First-principles data

In the lab, ZnS (P63mc) shows a band gap of 3.91 eV (2H, 2 K, gap at Gamma). According to mTASK, wurtzite ZnS (P63mc) has a theoretical E_gap of 4.23 eV.

According to optB86b-vdW, Rh7Co (Fm-3m) (remark: not the ground state) has a theoretical E_gap of 0.00 eV.

In experiments on CaSnO3 (Pnma), the optical gap is 4.44 eV (at an unstated temperature). At the evGW0@r²SCAN level, CaSnO3 (Imma) shows a theoretical E_gap of 4.64 eV.

At the PBEsol level, Rh2CdPb3 (Fmmm) shows a theoretical E_gap of 0.00 eV.

At the HSE06 level, Ti5MoCo4 (P4/mmm) (+1.5% biaxial strain in the (110) plane) shows a theoretical E_gap of 0.00 eV.

According to DD-r²SCANH, K3Bi3TeS2Se3 (Cm) has a theoretical E_gap of 2.03 eV.

According to HSE03, TiNi5 (Cmmm) has a theoretical E_gap of 0.00 eV.

According to RS-DDH+SOC, LaTaO4 (Cmc21) (-3.6% biaxial strain in the (010) plane) has a theoretical E_gap of 5.63 eV.